In the lab, ZrNCl (R-3m) shows a band gap of 3.0 eV. HSE06+D3(BJ) gives α-zirconium chloronitride (Pmmn) a theoretical E_g of 2.92 eV.
DFT-r2SCAN predicts that the (11-20) ordered BaCd0.5Zn0.5OS surface (P3m1) (8.2 Å thick film) has a theoretical E_g of 2.73 eV.
revM11 predicts that Ba2SiSe4 (P21/m) has a theoretical E_g of 7.77 eV.
HSE12+SOC predicts that Ba2PI (R-3m) has a theoretical E_g of 2.20 eV.
r2SCAN+rVV10 gives OsBaF6 (R-3m) a theoretical E_g of 0.59 eV.
r2SCAN+D3(BJ) gives a sheet of Ni5AlSe2 (I4/mmm) (3 layers) a theoretical E_g of 0.00 eV.
SCAN predicts that the (110) BiHgBaRb surface (F-43m) (11.9 Å thick film) has a theoretical E_g of 0.80 eV.
DFT-r2SCAN predicts that the (001) InAg2Au6 surface (C2/m) (8.2 Å thick film) has a theoretical E_g of 0.00 eV.
optB86b-vdW predicts that a two-dimensional crystal of ZrICl (C2/m) (2L) has a theoretical E_g of 0.63 eV.
DFT-PBEsol predicts that ordered InAs0.2Sb0.8 (R-3m) has a theoretical E_g of 0.00 eV.
DFT-HSE06 gives the (100) Ni8Co3 surface (C2/m) (3.8 Å thick film) a theoretical E_g of 0.00 eV.
GW (G0W0 from PBEsol) predicts that the (100) AlGa3Sc2N6 surface (C2/m) (4.5 Å thick film) has a theoretical E_g of 1.27 eV.
DFT-PBEsol predicts that a slab model of the (100) surface of ZrScMg (~8 Å thick, outermost Mg replaced by Al) has a theoretical E_g of 0.00 eV.
TPSS predicts that Ca2PF (Pmmn) has a theoretical E_g of 1.21 eV.
DFT-HSE06 gives the (100) surface of TaNb7 (I4/mmm) (4.6 Å film) a theoretical E_g of 0.00 eV.
DFT-HSE06 gives InNaSe2 (R-3m) a theoretical E_g of 1.87 eV.